Calculated properties

When AsGa2In2Sb3 (Pmm2) (-2% equibiaxial strain in (100)) is calculated with GGA-PBEsol, the volume is 29 Å³ per atom. We ran HSE on Mg2HfPt3 (P4/mmm) and found that its density of states within about 0.2 eV of the Fermi level is 0.266 states/eV per atom. We ran SevenNet-0 (machine-learned potential) on Ga2MnNi3 (P-3m1) (+1.5% equibiaxial strain in (0001)) (remark: without LO-TO splitting) and found that its top optical phonon is 233 cm⁻¹. When Al3GaO4 (C2) is calculated with r²SCAN (remark: doubtful), the mean electron mass is 0.86 electron masses. When AsGeTe2Ti2 (P-4m2) (cell parameters taken from Ti2SiAsTe2) is calculated with rVV10 (remark: without LO-TO splitting), the top optical phonon is 289 cm⁻¹. When In2Ti3W (P4/mmm) is calculated with GGA-PBEsol (remark: doubtful), the Drude plasma energy (along c) is 1.738 eV. When tetragonal barium dioxide (I4/mmm) is calculated with HSE, the computed smallest direct gap is 3.904 eV. When MgNOSc (P4/mmm) (3 GPa) is calculated with WC, the computed band gap is 0.8 eV. We ran GGA-PBEsol on Al3RuTa2 (P6_3/mmc) and found that its energy of formation is -0.4 eV per atom. We ran GGA-PBEsol on AsBa2In2P3Sr (Cm) and found that its energy of formation is -0.8 eV per atom. When SrCu2Al9 (P6/mmm) is calculated with MACE-MPA-0 (machine-learned potential), the elastic constant C44 is 31.53 GPa, the Poisson's ratio (Hill average) is 0.314, the longitudinal speed of sound in a polycrystal is 5.559 km/s, the transverse speed of sound in a polycrystal is 2.894 km/s and the elastic Debye temperature is 364.2 K. We ran HSEsol on La3Ni4Y (Cm) and found that its density of states within about 0.4 eV of the Fermi level is 0.578 states/eV per atom and its energy of mixing from LaNi and YNi in the Cmcm structure is 3.748 meV/atom. When AlGaIn3Sb5 (Cm) is calculated with TM (remark: doubtful: the cell isn't fully relaxed), the mean electron mass is 0.03 electron masses. We ran MACE-MPA-0 (machine-learned potential) on AlSc4Zr (P4/mmm) and found that its shear modulus (Hill average) is 35.12 GPa, its Young's modulus (Hill average) is 87.78 GPa, its elastic constant C11 is 115.2 GPa, its elastic constant C12 is 5.00 GPa, its elastic constant C13 is 50.95 GPa and its elastic constant C33 is 84.68 GPa. When CHfNbSb (P6_3mc) is calculated with HISS+SOC, the computed band gap is 0.0 eV. We ran r²SCAN on Hg2Mg3Se5 (R3m) and found that its hole mass (harmonic mean over directions) is 0.254 m_e. We ran GGA-PBEsol on AgI6Na2Y (R3) and found that its volume is 38 Å³ per atom. When orthorhombic magnesium silicon nitride (Pna2_1) is calculated with rMS-RPBEl, the volume is 11 Å³ per atom. When C2CuNa (P4/mmm) (+2% equibiaxial strain in (110)) is calculated with PET-OMAD-S (machine-learned potential), the volume is 17 Å³ per atom. As measured, Ba2C6MgN6O6 (R-3) has a = 6.979, c = 16.976 Å (153 K, diffraction). We ran HSE on Ba2C6MgN6O6 (R-3) and found that its lattice constant a is 6.972 Å, its lattice constant c is 17.27 Å, its density is 3.776 g/cm³ and its mean distance to the nearest neighbour is 1.487 Å. We ran Stillinger-Weber (force field) on CdHg3STe3 (Amm2) and found that its lowest optical phonon at the zone centre (negative if imaginary) is 42.08 cm⁻¹. When fluorite-type LaH2 (Fm-3m) (+3% biaxial strain in the (110) plane, other dimensions held) is calculated with MS-PBEl, the density of states within about 0.2 eV of the Fermi level is 0.322 states/eV per atom, the mean Fermi velocity is 5.117 10⁵ m/s, the energy relative to the unstrained cell is 11.73 meV/atom and the mean in-plane stress, positive in tension is 4.066 GPa. When K6OTe2 (Fm-3m) is calculated with GGA-PBEsol, the volume is 33 Å³ per atom. We ran GGA-PBEsol on Al2GaN4Sc (R3m) ((0001) plane strained biaxially by +2.25%, remaining dimensions unchanged) and found that its energy relative to the unstrained cell is 14.63 meV/atom and its mean in-plane stress, positive in tension is 8.892 GPa. We ran r²SCAN on BeGeP2 (I-42d) and found that its computed band gap is 1.2 eV. When Br6HOs (C2/m) is calculated with mBEEF, the mean electron mass is 2.49 electron masses. We ran HSE on Ag2LaNi3 (Cmmm) (cell parameters taken from LaNi3Cu2) and found that its computed band gap is 0.0 eV. When CeO2 (Fm-3m) is measured, the smallest direct gap is 3.37 eV (fluorite, powder, diffuse reflectance). We ran PBEsol+SOC on fluorite cerium(IV) oxide and found that its computed smallest direct gap is 2.001 eV. When BaLaTe2 (C2/m) is calculated with HSE, the computed band gap is 0.0 eV. When BaCa2Nb2O9Sr (P-3m1) is calculated with HSE, the energy of formation is -2.9 eV per atom. We ran HSEsol on Al2AsIn2PSb2 (Fmm2) (uniaxial [100] strain of -2%) and found that its computed band gap is 0.7 eV. We ran r²SCAN on Br3ClCs4 (Pm-3m) and found that its volume is 48 Å³ per atom.